Calculated properties

compound & space group & functional & remark & result & measured \\
\hline
monoclinic In2C3N6 & C2/m, no. 12 & r2SCAN meta-GGA & - & ρ_calc 3.76 g/cm³; decomposition energy (negative if stable) 20 meV/atom; E_coh 5.15 eV atom⁻¹ & - \\
Sr2AlSbO6 & R3 & HSE06 hybrid DFT & - & net magnetization 0.00 μB/atom & - \\
monoclinic MoTaSe4 & Pm, no. 6 & r²SCAN with spin-orbit coupling & - & r2SCAN mean spin splitting at EF 145 meV & - \\
hexagonal BaBr2 & - & r²SCAN+rVV10 & - & cell volume per atom 33.4 Å³/atom & BaBr2 (Pnma): volume = 33.90 Å³/atom (diffraction) \\
defect chalcopyrite CdGa2Te4 & I-4 & an optimally tuned hybrid with spin-orbit coupling & - & theoretical bandgap energy 1.92 eV & - \\
CdTe & - & r²SCAN+rVV10 & - & ρ_calc 5.75 g/cm³; decomposition energy (negative if stable) -287 meV/atom; E_coh 2.43 eV atom⁻¹ & density = 5.86 g/cm³ (300 K), cohesive energy = 2.08 eV per atom (β, 298 K) \\
tetragonal Ta2Se & P4/nmm, no. 129 & GGA-PBEsol & - & intrinsic resistivity at 300 K 93.0 μΩ-cm & - \\
monoclinic InScRb2O4 & P2/m, no. 10 & a calculation of effective masses (r²SCAN on HSE06's structure, without spin-orbit coupling) & - & average hole effective mass 2.40 m_e; m*_DOS,e 0.37 m_e; minimum directional electron effective mass 0.32 m_e; effective electron mass mn* in the direction of largest mass 0.49 m_e; vertical energy gap from the conduction band edge to the next band up 0.82 eV; hole DOS mass 9.71 m_e & - \\
ScZrRhZn & F-43m & GGA-PBEsol & - & ρ_calc 7.29 g/cm³; electronic DOS g(EF) 0.76 per eV per atom & - \\
monoclinic SiO2 & Cc, no. 9 & r²SCAN+rVV10 & - & formation energy -3.03 eV atom⁻¹ & formation enthalpy = -907.4 kJ/mol (298.15 K, assessed thermochemical data) \\
NaBaP & P-62m & r2SCAN meta-GGA & - & ρ_calc 3.72 g/cm³; decomposition energy (negative if stable) -72 meV/atom; E_coh 3.15 eV atom⁻¹ & - \\
Li5NiCuSi2 & P3m1 & r2SCAN meta-GGA & - & frequency of the highest optical mode at q = 0 neglecting LO–TO splitting 501 cm-1; frequency of the lowest-lying optical mode 107 cm-1; r.m.s. frequency √⟨ω²⟩ of the vibrational modes 324 cm-1 & - \\
tetragonal FeNi4Li3O8 & I4/mmm, no. 139 & r²SCAN+U & the magnetic order is undecided & maximum on-site magnetic moment 3.36 μB; saturation magnetization 0.59 T; magnitude of the spin polarization at the Fermi level 90 %; ferromagnetic stabilization energy relative to the lowest competing magnetic order -12 meV per magnetic atom & - \\
monoclinic RbTl3Te2O6 & C2, no. 5 & r²SCAN+rVV10 & - & cell volume per atom 20.5 Å³/atom & - \\
rhombohedral AgAsSe2 & R-3m, no. 166 & GGA-PBE & - & cell volume per atom 21.8 Å³/atom & volume = 22.54 Å³/atom (diffraction) \\
trigonal Ta2BSe2 & P-3m1, no. 164 & r²SCAN, from the Fermi surface & - & average plasma frequency ωp 3.86 eV & - \\
hexagonal Hg3Sr & P6_3/mmc, no. 194 & r²SCAN+rVV10 & - & free-carrier plasma frequency along the direction where it is highest 5.50 eV; difference between the maximum and minimum plasma frequencies 0.47 eV & - \\
CrSbO4 & I41md & r²SCAN+U & - & formation energy -2.00 eV atom⁻¹ & - \\
SnICl & P21/m & rev-vdW-DF2 & - & net magnetization 0.00 μB/atom & - \\
Y2IrI2 & P-3m1 & r²SCAN+rVV10 & - & ρ_calc 6.68 g/cm³; E_coh 5.05 eV atom⁻¹; electronic DOS g(EF) 0.565 per eV per atom & - \\
SrHgGeSe4 & Ama2 & r²SCAN+rVV10 & - & average electron effective mass 0.48 m_e & - \\
NaLi3Zn2I8 & R-3m & G0W0 from r²SCAN (with r²SCAN's spin-orbit coupling added) & - & theoretical G0W0+SOC direct band gap 3.95 eV; theoretical minimum direct gap minus fundamental gap from G0W0 with spin-orbit coupling 0.00 eV & - \\
monoclinic Rh2NbB2 & Cc, no. 9 & r2SCAN meta-GGA & - & ρ_calc 9.41 g/cm³; decomposition energy (negative if stable) -8 meV/atom; E_coh 6.55 eV atom⁻¹; electronic DOS g(EF) 0.36 per eV per atom & - \\
SrPtN & P4/mmm & rev-vdW-DF2 & - & cell volume per atom 18.9 Å³/atom & - \\